* RuGe4P4 (P1): DFT-r2SCAN volume 18.1 Å³ per atom
* LuBiO4 (I4_1/a, no. 88): DFT-r2SCAN volume 12.7 Å³ per atom
* K4Pa3ZrTe8 (R-3m, no. 166): r2SCAN+rVV10 volume 34.3 Å³ per atom
* monoclinic cobalt metavanadate: r2SCAN+U volume 11.2 Å³ per atom [expt.: CoV2O6 (C2): volume = 11.12 Å³/atom (diffraction)]
* Sr2CaGa4 (Immm): DFT-r2SCAN volume 27.6 Å³ per atom
* La5P4F (I4, no. 79): r2SCAN+rVV10 volume 26.2 Å³ per atom
* SrLaCuGaO5 (Cc, no. 9): DFT-r2SCAN volume 13.6 Å³ per atom
* RhIr (C2/m): DFT-r2SCAN volume 14.0 Å³ per atom
* KCo2F6 (C2/m): r2SCAN+U volume 15.2 Å³ per atom
* Cr3Al2B2 (Cmmm, no. 65): DFT-r2SCAN volume 10.8 Å³ per atom
* Zn2SnTa2O8 (C2/c, no. 15): DFT-r2SCAN volume 12.6 Å³ per atom
* ScMgIr (P-62m, no. 189): DFT-r2SCAN volume 18.2 Å³ per atom
* Na2CeUTe4 (P2/m, no. 10): r2SCAN+rVV10 volume 33.2 Å³ per atom
* Cs2SrAs2O7 (C2/c, no. 15): DFT-r2SCAN volume 18.8 Å³ per atom
* Rb2Ag2PdCl6 (C2/m, no. 12): r2SCAN+rVV10 volume 26.2 Å³ per atom
* HgIrF6 (R-3, no. 148): DFT-r2SCAN volume 14.3 Å³ per atom